DFT results

L10 PtFe in P4/mmm was studied in LDA (VWN), where its net spin moment equals 1.61 μB/atom. Experimentally, it has a net moment of 1.7 μB/atom. Within rev-vdW-DF2, Mo4SeTe7 in Pm is found to have an average nearest-neighbor distance around Mo (CN = 6) of 2.708 Å. A sheet of Sb2SeTe2 (two layers, turned 180°, Te over Sb) was studied in PBE+D3, where its computed min. direct gap equals 0.430 eV. Within PBE, Sr₄TeSe₃ in Pm3̄m is found to have a formation energy per atom of -1.95 eV/atom.